Computed values

r2SCAN gives ZrPd2Cu [I4/mmm] (on the lattice of ZrPd2Au) a D(E) averaged from about 0.2 eV below to about 0.2 eV above E_F of 0.411 states/eV per atom, a mean Fermi speed of 5.084 10⁵ m/s, an isotropically averaged Drude plasma energy of 4.410 eV, an in-plane Drude plasma frequency of 4.486 eV, a c-axis Drude plasma frequency of 4.255 eV and a ρ_0λ averaged over transport directions of 14.56 10⁻¹⁶ Ω m².
HSE06+D3(BJ) predicts that Zr2PbGeS6Se2 [Cm] (at 1.5 gigapascals) has a calculated band gap of 0.98 eV.
MACE-MPA-0 (machine-learned potential) gives SrIrCuZn [R3m] a formation energy of -0.22 eV/atom.
HSE06 predicts that SrCaTi2O6 [Imm2] has a unit-cell edge length a of 5.459 Å, a cell parameter along the b axis of 7.680 Å, a lattice constant c of 5.485 Å, a mass density of 4.612 g/cc and an average nearest-neighbour interatomic distance of 2.016 Å.
HISS gives Ba2Cd2Au4ZnCu [C222] a calculated band gap of 0.00 eV.
HSE06+BSE gives YTlSe2 [P63/mmc] (under biaxial strain of +2% in the (0001) plane, other dimensions fixed) a RI at 589 nm (incl. excitons) of 3.179.
vdW-DF-C09 predicts that Ca2RuZn3 [R-3m] has a formation energy of -0.26 eV/atom.
HSE06 predicts that rhombohedral barium titanium oxide (at 15 gigapascals) has a calculated smallest direct gap of 3.414 eV. Experiment gives BaTiO3 (tetragonal, P4mm) at ambient pressure a smallest direct gap of 3.05 eV (single crystal, 298 K, from k^2 extrapolation, optical absorption edge).
PET-OMAD-S (machine-learned potential) predicts that BeScAlSe4 [I-4] has an elastic modulus C44 of 22.86 GPa, a Poisson's ratio (Voigt–Reuss–Hill average) of 0.340, an isotropic aggregate V_P of 3.829 km/s, a transverse acoustic velocity v_T in polycrystalline form of 1.885 km/s and a θ_D from the mean sound velocity of 218.6 K.
HSE06 gives rubidium tantalate (RbTaO3) [Cmmm] a mass density of 7.511 g/cc, an average nearest-neighbour interatomic distance of 2.150 Å, a unit-cell edge length a of 5.976 Å, a cell parameter along the b axis of 11.74 Å, a lattice constant c of 3.962 Å and an average distance from the Rb site to its 12 nearest neighbors of 2.941 Å.
HSE06+BSE predicts that BiGaF6 [R-3] ((11-20) in-plane biaxial strain of -1%) has a lowest direct exciton binding energy of 1.285 eV, an E_X (lowest bright state) of 5.292 eV and a RI at 589 nm (incl. excitons) of 1.712.
PBEsol gives HfNbCSi [Pmn21] a B_0 of 151 GPa.
PBEsol predicts that barium zinc oxysulfide (BaZnOS) [P63mc] has a formation energy of -1.83 eV/atom.
PBEsol predicts that ZnSiBi2 [I-42d] has a lowest zone-center optical phonon frequency (negative if imaginary) of 29.45 cm⁻¹.
vdW-DF-cx predicts that AgAlSeS [I212121] has an ω_max(Γ) of the simulation cell of 430.4 cm⁻¹.
r2SCAN gives K4CuP2S8 [P-1] a lowest zone-center optical phonon frequency (negative if imaginary) of 44.43 cm⁻¹.
r²SCAN+SOC predicts that Sc4BiSb3Se4 [I4mm] has a calculated band gap of 0.00 eV.
r2SCAN predicts that HfSc2Ru3 [P4/mmm] (remark: doubtful) has a phonon resistivity ρ_ph perpendicular to c at T = 300 K of 5.589 uOhm cm and an electron-phonon coupling parameter of 0.222.
PBEsol gives La3YS6 [P3m1] a volume per atom of 24.8 Å³/atom.
r2SCAN predicts that In2SbBi [I-42d] has a unit-cell edge length a of 6.658 Å, a lattice constant c of 13.30 Å, a mass density of 6.313 g/cc, an average nearest-neighbour interatomic distance of 2.865 Å and an average distance from Sb to its 4 nearest neighbors of 2.848 Å.
LDA predicts that SrLaNS [R3m] has a volume per atom of 21.3 Å³/atom.
PBEsol predicts that Ag3SeF [R3] has a lowest zone-center optical phonon frequency (negative if imaginary) of 57.86 cm⁻¹.
PBEsol predicts that InCuAsO4 [I-4] has a D(E) averaged from about 0.2 eV below to about 0.2 eV above E_F of 0.237 states/eV per atom.
r2SCAN predicts that Ti2Nb2VN5 [P3m1] has a phonon resistivity ρ_ph perpendicular to c at T = 300 K of 47.98 uOhm cm, a phonon resistivity ρ_ph parallel to c at T = 300 K of 349.1 uOhm cm, an electron-phonon coupling parameter of 0.550 and an electron mean free path (EMFP) at 300 K of 3.958 nm.
SevenNet-l3i5 (machine-learned potential) predicts that TiTaCu [P4/nmm] has a lowest zone-center optical phonon frequency (negative if imaginary) of 84.17 cm⁻¹.
r2SCAN gives Ti3Co4Zn [R-3m] (remark: without LO-TO splitting) a highest Γ-point phonon frequency of 301 cm⁻¹.
r2SCAN predicts that rock-salt NaF [Fm-3m] (+3% biaxial strain in the (111) plane) has a volume per atom of 12.4 Å³/atom. Experiment gives unstrained NaF (Fm-3m) a volume of 12.44 Å³/atom (303 K, diffraction).
MACE-MPA-0 (machine-learned potential) predicts that Ti2CoAl3 [P4/mmm] has a volume per atom of 14.6 Å³/atom.
PET-OMat-S (machine-learned potential) gives KAgCu2Br4 [I222] a B_0 of 10 GPa.
PET-OMat-S (machine-learned potential) gives Ag2MnPbTe4 [I-42m] (remark: without LO-TO splitting) a highest Γ-point phonon frequency of 215 cm⁻¹.
PBEsol gives MgRuPd2 [P4/mmm] a θ_D from the mean sound velocity of 332.6 K.
r2SCAN gives palladium(IV) chloride (PdCl4) [I41md] a formation energy of -0.40 eV/atom.